DFT results

[PBEsol] trigonal ordered In₀.₅Ga₀.₅P (No. 156), neutral point defect V_In, 36-atom supercell: mean outward shift of the defect site's first shell of neighbours = -0.373 Å, largest shift of a host atom = 0.454 Å
[r²SCAN] NbWS3Te (P3m1), neutral W vacancy, 24-atom cell, from the pure elements (remark: doubtful: it includes the strain energy of another functional's geometry): formation energy = 6.08 eV
[PBEsol] monoclinic ordered Mg₀.₂₅Zn₀.₇₅O (010) (No. 8), 6.5 Å thick layer: ionization energy = 5.93 eV
[PBEsol] PdPt5Ge3 (Amm2): formation energy = -0.42 eV/atom
[LDA] MgZnSSe (Pmm2): computed widest gap near the Fermi level = 1.906 eV, computed gap between filled and empty levels = 1.906 eV
[LDA] TiGeSi2N4O2 (P1) (remark: doubtful: it includes the strain energy of another functional's geometry): energy of mixing from GeSiN2O and TiSiN2O in the P21 structure = 15.83 meV/atom
[GFN1-xTB (tight binding)] monoclinic Pb₈SSe₃Te₄ (No. 12): shear modulus (Hill average) = 49.20 GPa, Young's modulus (Hill average) = 126.6 GPa, Poisson's ratio (Hill average) = 0.286
[PBE] wurtzite AlP (P63mc), (11-20) surface, 11.7 Å film: ionization energy = 5.76 eV
[revPBE] B2 YAu (Pm-3m), (110) surface, 7.6 Å film: computed band gap = 0.00 eV
[PBEsol] tetragonal cupric oxide (101) (No. 131), 7.6 Å thick layer: mean distance to the nearest neighbour = 1.855 Å, distance between the film's outermost nuclei = 6.066 Å, shortest distance between two atoms = 1.820 Å
[PBE+D3(BJ)] trigonal HfSSe (No. 156): hole mass (harmonic mean over directions) = 0.290 m_e
[PBE] monoclinic AgAl₅Cu₂Ir₂ (No. 8), neutral point defect V_Al (next to 2 Ag, 2 Al, 3 Cu and 3 Ir), 30-atom supercell: density of states within about 0.4 eV of the Fermi level = 0.388 states/eV per atom
[r²SCAN] trigonal C₂Hf₃N₄W₃ (No. 150): formation energy = -0.81 eV/atom
[PBE] Ga4SbP3 (P-43m): formation energy = -0.30 eV/atom
[PBEsol+D3(BJ)] monoclinic ordered SnS₁.₅Se₀.₅ (No. 6), two-dimensional crystal, 2L: computed smallest direct gap = 0.964 eV
[HSE06@PBE] tetragonal lithium indium oxide (100) (No. 141), 6.5 Å thick layer: electron affinity = 3.35 eV
[MACE-MPA-0 (machine-learned potential)] triclinic PbS₂Se₂Sn₇Te₄ (No. 1): volume = 30.1 Å³/atom
[PBEsol] dhcp Al (P63/mmc), neutral Al vacancy (site 1 of 2), 48-atom cell: mean outward shift of the defect site's first shell of neighbours = -0.052 Å, largest shift of a host atom = 0.055 Å
[r²SCAN] monoclinic AlIn₂N₃ (No. 8), point defect Si_N (site 2 of 6), 16.7% Si doping: lattice constant a = 18.58 Å, lattice constant b = 3.336 Å, lattice constant c = 5.892 Å, mean distance from the doped site to its 4 nearest neighbours = 2.457 Å, change in volume per atom = 10.82 %
[PBE] t-zirconia (100), 10.8 Å thick layer: electron affinity = 2.47 eV; vs expt.: ZrO2 (phase not stated): electron affinity = 2.5 eV
[PBEsol] InGa2Sb3 (I-4m2): volume = 30.5 Å³/atom
[GFN1-xTB (tight binding)] tetragonal ordered Si₀.₅Ge₀.₅C (No. 115): computed band gap = 2.22 eV
[PBEsol+D3] cubic ordered GaAs₀.₇₅P₀.₂₅ (No. 215): computed band gap = 0.89 eV; vs expt.: GaAs0.75P0.25 (alloy, F-43m): band gap = 1.72 eV (film, photoluminescence)
[PBEsol] alpha-quartz silica (0001), 7.4 Å thick layer: ionization energy = 8.45 eV; vs expt.: SiO2 (amorphous): ionisation energy = 9.4 eV
[PBEsol] HfZr2TiO8 (I-42m): formation energy = -3.47 eV/atom
[RPBE+D3] As4S3Se3, sheet (remark: doubtful): electron affinity = 4.22 eV
[PBEsol] rhombohedral CSi₃ (11-20) (No. 160), 6.6 Å thick layer: density of states within about 0.2 eV of the Fermi level = 0.333 states/eV per atom
[r²SCAN] gold, slab cut parallel to the (001) plane, approximately 12 Å thick, with Nb on the outermost Au sites: density of states within about 0.2 eV of the Fermi level = 1.412 states/eV per atom
[PBEsol] InGa3O6 (R3): density = 6.686 g/cm³, mean distance to the nearest neighbour = 1.956 Å, lattice constant a = 5.136 Å, lattice constant c = 13.70 Å, mean distance from In to its 6 nearest neighbours = 2.178 Å, mean distance from Ga to its 6 nearest neighbours = 2.017 Å
[r²SCAN] tetragonal Cu₂Ge₂La (No. 139), neutral point defect Hᵢ, 25-atom supercell, referenced to the pure elements: formation energy = 0.51 eV
[PBE] Pb2Si (Imm2): lattice constant a = 4.509 Å, lattice constant b = 13.89 Å, lattice constant c = 6.694 Å, density = 7.010 g/cm³, mean distance to the nearest neighbour = 2.779 Å, shortest distance between two atoms = 2.722 Å
[LDA] Pt2GeSi (P21/m) (remark: doubtful: it includes the strain energy of another functional's geometry): formation energy = -0.61 eV/atom